Computed values

(0 0 1) orthorhombic barium monosilicide surface in Cmcm, No. 63, film 8.2 angstroms in thickness / MACE-MPA-0 (machine-learned potential) / surface energy 0.5 J/m2
rhombohedral indium(II) selenide, two-dimensional (2D) nanosheet, 3 monolayers / PBE+D3(BJ) / ionization energy 5.5 eV
rhombohedral caesium calcium hydride in R3̄m, No. 166, neutral Ca monovacancy, -1% biaxial strain in the (111) plane of the ordered structure, 45-atom supercell, referenced to the pure elements / PW91 (remark: doubtful: it includes the strain energy of another functional's geometry) / E_form 7.1 eV
MgYAg in P-62m / DFT (r2SCAN) / volume per atom 23 Å3/atom; vs lab value: volume 23.37 Å³/atom (diffraction)
(0 0 1) rutile-type silicon(IV) oxide surface, film 6.7 angstroms in thickness / r2SCAN+D3(BJ)-ATM / ionization energy 7.2 eV; vs lab value: SiO2 (amorphous): ionisation energy 9.4 eV
cubic Ru₄LaP₁₂ in Im3̄, No. 204 / DFT (r2SCAN) / DOS within ~0.4 eV of E_F 0.216 states/eV per atom
HfSnO4 in P-421m, (100) surface, 9.7 Å film / HSE06@PBE / electron affinity 5.1 eV
CoNiSi2 in P21, (001) surface, 4.4 Å film / PET-OMAD-S (machine-learned potential) / surface energy 1.5 J/m2
1T-HfSe2 in P-3m1, sheet, 3 layers / revPBE / ionization energy 5.5 eV
InVC2 in R3m / PET-OMat-S (machine-learned potential) / modulus of rigidity (Hill average) 40.90 GPa / VRH-averaged elastic modulus E 111.3 GPa / C11 213.0 GPa / C12 118.8 GPa / C13 82.85 GPa / C33 205.7 GPa
(112̄0) 2H-elemental silicon surface, slab thickness 9.6 Å, H-passivated / DFT-PBE / ionization energy 4.8 eV
cubic ZnCoRuGe in F4̄3m, No. 216 / DFT-PBEsol (remark: without LO-TO splitting) / ω_max(Γ) 243 cm-1
rhombohedral Al₂Li₃ in R3̄m, No. 166 / DFT (r2SCAN) / DOS within ~0.2 eV of E_F 0.185 states/eV per atom
(101̄0) L11 CuNi surface in R3̄m, No. 166, film 5.7 angstroms in thickness / PET-OMat-S (machine-learned potential) / surface energy 2.1 J/m2
palladium, substitutional Cu atom, 3.7% Cu substitution / DFT-PBEsol (remark: doubtful) / DOS within ~0.4 eV of E_F 1.495 states/eV per atom
(1 0 0) R-niobia surface, film 12.9 angstroms in thickness / DFT-PBEsol / computed lowest direct bandgap 2.233 eV; vs lab value: bulk Nb2O5 (orthorhombic, Pbam): band gap 3.5 eV